When unstrained NiWO4 (P2/c) is measured, the ordered moment is 2.25 μB (single crystal, for Ni, single-crystal neutron diffraction). PBEsol predicts that wolframite-type NiWO4 (-1.2% uniaxial strain parallel to [001]) has a highest spin moment of any atom of 1.506 μ_B, a strain-induced change in total energy of 1.225 meV/atom and a uniaxial stress (tension positive) of -2.914 GPa. Experiment gives NiO (R-3m) an ordered moment of 2 μB (rhombohedral, for Ni, neutron diffraction). LDA+U gives NiO [R-3m] a highest spin moment of any atom of 1.709 μ_B. r²SCAN gives BaCoCrF7 [C2/c] a highest spin moment of any atom of 2.860 μ_B. vdW-DF-C09 gives Fe5Co4Pd [P4/mmm] (+1% biaxial strain in the (001) plane) a highest spin moment of any atom of 2.931 μ_B. In the lab, unstrained TiFeO3 (ilmenite, R-3) shows an ordered moment of 4 μB (for Fe). PBEsol predicts that LiNbO3-type TiFeO3 (+1.5% (0001) biaxial strain) has a highest spin moment of any atom of 3.607 μ_B, a strain-induced change in total energy of 4.419 meV/atom and an average of the two in-plane principal stresses (tension taken as positive) of 4.826 GPa. PBEsol gives CaMnSSe [Cm] (+1.6% uniaxial strain parallel to [100]) a highest spin moment of any atom of 4.143 μ_B, a strain-induced change in total energy of 1.156 meV/atom and a uniaxial stress (tension positive) of 1.190 GPa. PBE+U gives SrV2CrO7 [Pmmn] a highest spin moment of any atom of 2.180 μ_B. PBE+U predicts that Tl2VO3 [Pnma] has a highest spin moment of any atom of 1.050 μ_B. r²SCAN predicts that KNa2Fe2F7 [I4/mmm] has a highest spin moment of any atom of 3.660 μ_B. PBE+U gives AgFeF4 [Cmmm] (-1% uniaxial strain parallel to [100]) a highest spin moment of any atom of 4.277 μ_B, a strain-induced change in total energy of 0.417 meV/atom and a uniaxial stress (tension positive) of -0.922 GPa. PBE+U gives BaLaFe2O5 [Pmma] a highest spin moment of any atom of 4.190 μ_B. r²SCAN gives Fe3Co3O8 [R-3m] a highest spin moment of any atom of 4.090 μ_B. r²SCAN gives La2FeGaO6 [P4/mmm] (remark: doubtful) a highest spin moment of any atom of 3.598 μ_B. PBE+D3(BJ) predicts that TiNbI8 [C2] has a highest spin moment of any atom of 0.701 μ_B. r²SCAN gives MnInF5 [Cmcm] a highest spin moment of any atom of 4.630 μ_B. r²SCAN predicts that BaSr4V5O15 [P4/mmm] has a highest spin moment of any atom of 1.180 μ_B.